Computed values

With SevenNet-0 (machine-learned potential), we obtain for Hf2CSi in R-3m a mean atomic volume of 15.8 Å³ per atom. With PBE+D3(BJ), we obtain for beta-Ga2O3 in C2/m (+4.5% biaxial strain in the (001) plane) a mean atomic volume of 11.6 Å³ per atom. In the lab, unstrained Ga2O3 (C2/m) shows a volume of 10.44 Å³/atom (273 K, diffraction). With MS2, we obtain for GaAl3P2As2 in Pmm2 a computed bandgap of 1.58 eV. Calculations on rhombohedral Hf2Ta2NbC5 in No. 166 with SevenNet-l3i5 (machine-learned potential) yield a bulk elastic modulus of 280 GPa. With r2SCAN, we obtain for tetragonal LaBiSc2O6 in No. 123 a density of 6.661 g/cc, a nearest-neighbor distance averaged over all atoms of 2.190 Å, a unit-cell parameter a of 4.052 Å, a unit-cell edge length c of 8.105 Å and an average distance from the Bi site to its 12 nearest neighbors of 2.884 Å. With PBE+U, we obtain for cubic CoTi2O4 in No. 227 a mean atomic volume of 11.1 Å³ per atom. With LDA, we obtain for TiSi3O8 in R3m (+2.25% shear strain between [0001] and [1-100]) a total energy per atom referenced to zero strain of 0.829 meV per atom and a shearing stress of 0.638 GPa. With PBEsol, we obtain for tetragonal CrNbN2 in No. 123 (moments aligned ferromagnetically) a mean atomic volume of 9.7 Å³ per atom.